DFT results

## cubic ordered Al0.25Ga0.75N [P-43m]
GW (G0W0 from PBE) results
theoretical bandgap: 3.4 eV
measured: Al0.25Ga0.75N (alloy, P63mc): band gap = 3.95 eV (film, 106 nm, 300 K, spectroscopic ellipsometry)

## cubic Rb2LiMoF6 [Fm-3m], with the lattice vectors of Cs2LiMoF6
DFT-PBEsol results
⟨dNN⟩: 2.277 angstrom
average nearest-neighbor distance at the 12-coordinate Rb site: 3.033 angstrom

## Ti3Co3Ge2Si [P-6]
SevenNet-0 (machine-learned potential) results
remark: without LO-TO splitting
highest Γ-point phonon frequency: 354 cm-1

## Zr [Fm-3m]
DFT-PBEsol results
atomic volume: 23 Å³/atom
measured: Zr (Im-3m): volume = 23.72 Å³/atom (diffraction)

## ZrSi3O8 [Fmm2]
HSE06@PBE results
theoretical smallest direct gap: 6.553 eV

## cubic BaSrCrBiO6 [F-43m]
LAK results
density of states within about 0.2 eV of the Fermi energy: 0.638 states/eV per atom
degree of spin polarisation around EF: 86.61 %
max. atomic spin moment ms: 1.509 μ_B

## WC-type CrC [P-6m2], (0001)-plane biaxial strain: -2%
DFT-PBE results
frequency of the lowest Γ-point optical mode (negative values denote imaginary frequencies): 568.4 cm-1

## cubic MgPtAgGa [F-43m], pressurized to 4 GPa
DFT-PBE results
density of states within about 0.2 eV of the Fermi energy: 0.315 states/eV per atom
average band velocity magnitude at EF: 10.31 10⁵ m/s

## hexagonal WMoS2Se2 [P-6m2], (0001)-plane biaxial strain: -4.5%, cell clamped out of plane
PBE+D3(BJ) results
static relative permittivity: 14

## rhombohedral ordered Sc0.5Ga0.5N [R-3m]
DFT-PBEsol results
average electron effective mass: 0.48 m₀

## orthorhombic CsAuTe [Pmma], (001)-plane biaxial strain: -3.6%
mBJ results
theoretical smallest direct gap: 1.875 eV

## tetragonal IrCoNi2Si8 [P4mm]
DFT-PBE results
atomic volume: 14 Å³/atom

## L12 Ni3Pt [Pm-3m]
vdW-DF-C09 results
bulk modulus B0: 240 GPa

## monoclinic Sn2GeSe6 [C2/m]
PBE+D3(BJ) results
a-axis length: 13.66 angstrom
lattice constant b: 3.767 angstrom
unit-cell parameter c: 8.876 angstrom
mass density: 5.877 g/cc
⟨dNN⟩: 2.651 angstrom
cell angle beta (conventional cell): 104.2 deg

## cubic MgCdIn4Te8 [F-43m]
PET-OMAD-S (machine-learned potential) results
remark: without LO-TO splitting
highest Γ-point phonon frequency: 229 cm-1

## Li2BiSbS4 [Pmma], at 1.5 GPa
PET-OMat-S (machine-learned potential) results
atomic volume: 21 Å³/atom